C3H5N5 (P21/c): calculated and measured properties

Volume. Calculations give 8.75 Å³/atom with r2SCAN+D3(BJ), 8.873 Å³/atom with PET-OMat-S+D3(BJ) (machine-learned potential), 9.065 Å³/atom with HSE06+D3(BJ), 8.767 Å³/atom with rVV10 and 8.44 Å³/atom with r2SCAN+rVV10. In the lab it is 9.01 Å³/atom (298 K, diffraction) and 9.31 Å³/atom (295 K, diffraction).